* ruthenium aluminide (RuAl) in R-3m, substitutional tin impurity at the aluminum site, 1-in-16 doping, with -1.5% equibiaxial strain parallel to (111): GGA-PBEsol density of states within about 0.4 eV of the Fermi energy 0.689 states/eV per atom
* NbScB2(100) slab in Pmn21, 6.3 Å thick film: GGA-PBE average distance from each atom to its closest neighbor 2.048 Å, slab thickness between the outermost nuclei 5.073 Å, closest atom–atom distance 1.723 Å
* Al3P2As in P1, substitutional selenium impurity at the arsenic site (site 1 of 2), 1-in-4 replacement: r2SCAN meta-GGA (remark: doubtful) cell spin magnetic moment 0.331 μB, maximum local spin moment 0.010 μB
* tin antimonide (SnSb) in P4/mmm, (100) face, 9.3 Å thick film: DFT-LDA (remark: doubtful: it includes the strain energy of another functional's geometry) surface energy per unit area 0.50 J/m²
* ZrMoN2 in P-6, Pb substituting for Zr (3-fold site), 16.7% Pb: MS2 density of states within about 0.4 eV of the Fermi energy 0.344 states/eV per atom
* SrBaH3NSe6 in P-62c: PBE+D3(BJ) (remark: doubtful: it includes the strain energy of another functional's geometry) formation energy -0.46 eV atom⁻¹
* HgCdPCl in R3m, two-dimensional crystal, 3-layer: DFT-LDA (remark: doubtful: the k-mesh, or the interpolation on it, may be too coarse) work function φ 4.87 eV
* ZrHfAl4C5 in Cm, substitutional nitrogen impurity at the carbon site (site 5 of 5), 1-in-15 replacement: GGA-PBE (remark: doubtful) energy of substitution -1.74 eV
* PtHfSi in Pnma: LAK (remark: doubtful: it includes the strain energy of another functional's geometry) formation energy -1.11 eV atom⁻¹
* Al2GaIn2As5 in R3m: AM05 (remark: doubtful: it includes the strain energy of another functional's geometry) formation energy -0.31 eV atom⁻¹
* ordered Ge0.5Si0.5O2 in Pc, neutral silicon on the germanium site, supercell of 24 atoms: GGA-PBE average outward displacement of the defect's nearest neighbors -0.129 Å, maximum displacement of a host atom from its unrelaxed position 0.163 Å
* WMoO6 in Pm, sheet, 2 layers: rVV10 electron effective mass 0.56 m0
* Bi2O2Te in I4/mmm, (101) surface, 11.4 Å film: r2SCAN+D4 (remark: doubtful: it includes the strain energy of another functional's geometry) surface energy per unit area 0.60 J/m²
* In6P5Sb in P1: r2SCAN meta-GGA calculated widest gap in the density of states around E_F 0.347 eV, calculated electronic gap between occupied and empty levels 0.347 eV; vs measured: In6P5Sb (alloy, F-43m): band gap = 1.03 eV (film, 10 K, fit to optical absorption spectrum)
* OsCuO3 in R-3c, substitutional gold impurity at the copper site, 1-in-8 replacement: DFT-LDA density of states within about 0.4 eV of the Fermi energy 0.697 states/eV per atom
* ordered ZnS0.2Se0.8(100) slab in I-4m2, 7.9 Å thick film: PET-MAD-S 1.6 (machine-learned potential) surface energy per unit area 0.45 J/m²
* GeSiCSn in P3m1, (11-20) surface, 3.7 Å film: RPBE ionization potential (IP) 4.69 eV
* ordered Sb2Se1.5Te1.5 in Cm: DFT-LDA formation energy -0.15 eV atom⁻¹
* tetragonal lead titanate in P4mm, substitutional bismuth impurity at the titanium site, with 25% bismuth: r2SCANh calculated widest gap in the density of states around E_F 1.901 eV, calculated electronic gap between occupied and empty levels 1.101 eV, cell spin magnetic moment 1 μB, maximum local spin moment 0.222 μB
* α-ThSi2-type lanthanum disilicide(100) slab in I41/amd, 10.7 Å thick film: GGA-PBEsol work function φ 3.51 eV
* ordered Hf0.5Ti0.5O2(100) slab in C2/m, 10.1 Å thick film: GGA-PBEsol ionization potential (IP) 5.99 eV
* molybdenum diselenide (MoSe2) in Cm: PET-MAD-S 1.6+D3(BJ) (machine-learned potential) average volume per atom 20.6 Å3/atom
* H2CoO2 in C2/m, substitutional iron impurity at the cobalt site, 1-in-10 replacement: LDA+U cell spin magnetic moment 1.003 μB, maximum local spin moment 3.784 μB
* PtRb2C2 in P-3m1, substitutional boron impurity at the carbon site, 1-in-12 replacement: GGA-PBE calculated electronic gap between occupied and empty levels 0.000 eV
* ordered Si0.5Ge0.5 in C2/c: PET-OMAD-S (machine-learned potential) average volume per atom 19.3 Å3/atom
* InTl5Y2 in I4/mmm: r2SCAN meta-GGA density of states within about 0.4 eV of the Fermi energy 0.464 states/eV per atom
* Al4CuRu in R-3m: GGA-PBE density of states within about 0.2 eV of the Fermi energy 0.373 states/eV per atom
* Cu3SbSe4 in I-42m: GGA-PBEsol average volume per atom 22.1 Å3/atom; vs measured: volume = 22.59 Å³/atom (diffraction)
* CsCl-type AgLi(110) slab in Pm-3m, 11.1 Å thick film: r2SCAN+D3(BJ) work function φ 3.45 eV
* TiLa2PbO6 in R-3, substitutional antimony impurity at the titanium site, 1-in-4 replacement: GGA-PBE (remark: doubtful) energy of substitution 6.18 eV
* delta-AuSn in P63/mmc, neutral Au vacancy, 32-atom cell: optB88-vdW density of states within about 0.4 eV of the Fermi energy 0.366 states/eV per atom
* NiCoCs2Cl6 in P-3m1, neutral interstitial cesium, supercell of 30 atoms: r2SCAN meta-GGA cell spin magnetic moment 14 μB, maximum local spin moment 2.505 μB